DFT results

Compound & Space group & System & Functional & Remark & Result & experiment \\
\hline
BaSr$_{2}$MgGe$_{2}$O$_{8}$ & #164 & -4.5% biaxial strain in the (0001) plane & PBE & - & mean in-plane stress, positive in tension -10.53 GPa & - \\
NaBr & Pm-3m & on the lattice of NaCl & r²SCAN & - & mean electron effective mass 0.30 m_e & - \\
NiRu & #123 & - & LDA & - & formation energy 0.16 eV/atom & - \\
TaCo3 & Pm-3m & on the lattice of TaRu3 & MS2 & - & net magnetic moment 0.48 μB/atom & - \\
TaVS$_{5}$ & #25 & at 6 GPa & PBE & doubtful & density of states within about 0.4 eV of the Fermi level 0.579 states/eV per atom; spin polarisation near the Fermi level 33.47 %; largest spin moment on one atom 1.112 μB & - \\
Li2BeSiO4 & C2221 & -1% biaxial strain in the (001) plane & PBEsol & - & hole mass (harmonic mean over directions) 2.101 m_e; energy relative to the unstrained cell 1.109 meV/atom; mean in-plane stress, positive in tension -1.620 GPa & - \\
L12-ordered Au$_{3}$Cu & - & +1% uniaxial strain along [001] & PET-OMAD-S (machine-learned potential) & - & lowest optical phonon at the zone centre (negative if imaginary) 83.15 cm⁻¹ & - \\
CuCaAlAs$_{2}$ & #47 & - & PBE+D4 & - & volume 24.9 Å³/atom & - \\
PbGePBr & #31 & -2% biaxial strain in the (010) plane & LDA & - & volume 23.3 Å³/atom & - \\
B27 FeB & - & spins ferromagnetic & PBE & - & net magnetic moment 0.59 μB/atom & FeB (Pnma): saturation moment per atom 0.56 μB (extrapolated to 0 K) \\
PbSi6C4Ge3 & R3m & - & PBE & - & volume 15.2 Å³/atom & - \\
CoZnTe$_{2}$ & #156 & +1.5% biaxial strain in the (11-20) plane & PBEsol & - & volume 25.6 Å³/atom & - \\
GeSb2Se2Te2 & - & sheet & rVV10 & - & lattice constant a 4.176 Å; mean distance to the nearest neighbour 2.908 Å; height between the outermost atoms 11.02 Å & - \\
InGa$_{5}$AlSb$_{7}$ & #160 & +2.4% biaxial strain in the (10-10) plane, other dimensions held & PBE & - & energy relative to the unstrained cell 10.79 meV/atom; mean in-plane stress, positive in tension 2.289 GPa & - \\
calcite-type InBO3 & R-3c & - & GW (G0W0 from PBE) & - & theoretical band gap 4.91 eV & band gap 5.4 eV (powder) \\
Sr4AuInN2 & Amm2 & +2.4% uniaxial strain along [100] & SevenNet-l3i5 (machine-learned potential) & - & volume 25.7 Å³/atom & - \\
CuScNF & #156 & - & MS2 & - & volume 14.8 Å³/atom & - \\
delafossite CuScO$_{2}$ & #166 & at 6 GPa & PBEsol & - & density of states within about 0.2 eV of the Fermi level 1.053 states/eV per atom; mean Fermi velocity 1.657 10⁵ m/s & - \\
Fe2PtPd3Ni2 & Amm2 & on the lattice of Fe2CoPd3Ni2 & vdW-DF2 & - & density of states within about 0.2 eV of the Fermi level 0.819 states/eV per atom; spin polarisation near the Fermi level -63.38 %; largest spin moment on one atom 3.155 μB & - \\
Mg2Zn2STe3 & Pm & - & PET-OMAD-S (machine-learned potential) & - & shear modulus (Hill average) 17.16 GPa; Young's modulus (Hill average) 45.51 GPa; Poisson's ratio (Hill average) 0.326; longitudinal speed of sound in a polycrystal 3.881 km/s; transverse speed of sound in a polycrystal 1.971 km/s; elastic Debye temperature 216.8 K & - \\
Sr2TeSeO6 & Pm & - & SevenNet-l3i5 (machine-learned potential) & - & formation energy -1.92 eV/atom & - \\
In$_{2}$SeS & #160 & - & PBE+D3(BJ) & - & mean electron effective mass 0.10 m_e & - \\
AsTe & #225 & -0.5% biaxial strain in the (111) plane & PBE & - & volume 26.1 Å³/atom & - \\
ZrTi$_{4}$N$_{5}$ & #87 & - & PBE & - & density of states within about 0.2 eV of the Fermi level 0.434 states/eV per atom & - \\
SI & Aea2 & - & r2SCAN+D3(BJ) & - & mean electron effective mass 0.84 m_e & - \\
rutile MnF2 & P42/mnm & +1.2% biaxial strain in the (001) plane & MACE-MPA-0 (machine-learned potential) & not the ground state & volume 14.1 Å³/atom & unstrained MnF2 (P42/mnm): volume 13.11 Å³/atom (diffraction) \\
Cu$_{2}$O & #224 & at 6 GPa & r²SCAN & - & melting point 1037 K & Cu2O (Pn-3m) at ambient pressure: melting point 1503 K (under argon) \\
TiFeCoNi & #99 & - & PBE & - & net magnetic moment 0.81 μB/atom & - \\
H$_{2}$MnFeO$_{4}$ & #26 & -1.5% uniaxial strain along [010], other dimensions held & r²SCAN & - & mean distance to the nearest neighbour 1.386 Å; shortest distance from H to its first shell of neighbours 0.993 Å; longest distance from H to its first shell of neighbours 0.997 Å & - \\
CsCrS$_{2}$O$_{8}$ & #150 & - & PBE+U & - & lattice constant a 5.170 Å; lattice constant c 8.748 Å & - \\
Zn3Sc2O6 & R3m & - & SevenNet-l3i5 (machine-learned potential) & without LO-TO splitting & highest zone-center phonon frequency 646 cm-1 & - \\
Sc2TaNbO8 & I-4 & - & MACE-MPA-0+D3(BJ) (machine-learned potential) & - & lowest optical phonon at the zone centre (negative if imaginary) 23.43 cm⁻¹ & - \\